Calculated properties

crystal	space group	case	expt.	method	V/N [Å³/atom]
Fr4Na4Te3Se	I4mm, no. 107	+1% uniaxial strain along [110]	-	PET-MAD-S 1.6 (machine-learned potential)	39.9
Mg2V2O7 (magnesium vanadium oxide)	P-1, no. 2	-	volume 12.13 Å³/atom (diffraction)	PET-MAD-S 1.6 (machine-learned potential)	12.1
chalcopyrite AgAlS2	I-42d	-	volume 20.80 Å³/atom (diffraction)	rMS-RPBEl	21.7
B5AlN4As2	P3m1, no. 156	-	-	GGA-PBEsol	9.1